| Compound | Space group | Functional | V/N [Å³ per atom] | observed |
|---|---|---|---|---|
| ScTe5 (scandium telluride) | Cmcm, #63 | HSE06 | 35.6 | - |
| Li2PtIn | F-43m | PBEsol | 15.6 | - |
| Na2InBi5 intermetallic | I4/mmm, #139 | r2SCAN+rVV10 | 28.9 | - |
| BaPdCuAl5 intermetallic | P4mm, #99 | r2SCAN | 19.9 | - |
| Ba3SiO | Pnma | r2SCAN | 30.9 | - |
| CaCu6O8 (calcium copper oxide) | Fm-3m, #225 | r2SCAN+U | 12.9 | - |
| Ca3AlGe3 (calcium aluminum germanide) | Imm2, #44 | r2SCAN | 24.1 | - |
| Hf2CuSi2 (hafnium copper silicide) | P4/mbm, #127 | r2SCAN | 16.0 | - |
| Ag2NiO2 (silver nickel oxide) | C2/m, #12 | r2SCAN | 12.5 | volume 11.82 Å³/atom (diffraction) |
| SiTeS | P21/c, #14 | r2SCAN+D4 | 28.6 | - |
| Tl2CdGeTe4 | I-42m, #121 | HSE06 | 32.9 | volume 31.08 Å³/atom (175 K, diffraction) |
| Y6GaSi2 (yttrium gallium silicide) | P-62m, #189 | r2SCAN | 25.9 | - |
| La2Sn3Bi3 | Pmmm | r2SCAN+rVV10 | 29.2 | - |
| aluminum monosulfide | P63/mmc, #194 | optB86b-vdW | 21.8 | - |
| CaPdGa intermetallic | Pnma, #62 | r2SCAN | 20.1 | - |
| Tl3O4 | Fd-3m | PBEsol | 16.0 | - |
| Y3C (yttrium carbide) | C2/m, #12 | rev-vdW-DF2 | 24.9 | - |
| Mo3Si4 (molybdenum silicide) | I-43d, #220 | r2SCAN | 14.5 | - |
| YNb2O6 (yttrium niobium oxide) | C2/m, #12 | r2SCAN+rVV10 | 13.5 | - |
| Sc4In2O9 (scandium indium oxide) | P-3c1, #165 | PBE0 | 12.0 | - |
| Y2NiGaGe5 (yttrium nickel gallium germanide) | Amm2, #38 | r2SCAN | 19.2 | - |
| BaRhCd intermetallic | C2/m, #12 | r2SCAN | 28.2 | - |
| Ta3SiN | Cmcm | r2SCAN | 13.9 | - |
| RuSn4 intermetallic | Ccce, #68 | PBEsol | 22.7 | - |
| ordered Sc2Se0.5S2.5 | Cm, #8 | r2SCAN | 21.8 | - |
| Y6RuSe5 | C2/m | HSE06 | 24.7 | - |
| Sc6Al2N (scandium aluminum nitride) | Fm-3m, #225 | PBEsol | 18.8 | - |
| lithium orthogermanate | Cmcm, #63 | r2SCAN | 9.5 | volume 9.60 Å³/atom (diffraction) |
| ordered Ge0.1875Si0.8125 | P1, #1 | r2SCAN | 20.6 | - |
| BaNd2CuO5 (barium neodymium copper oxide) | P4/mbm, #127 | r2SCAN | 14.6 | volume 14.49 Å³/atom (diffraction) |
| SrFeSbO5 | C2/c, #15 | r2SCAN+U | 13.7 | - |
| Hf8C4N3 | C2/m | r2SCAN | 12.9 | - |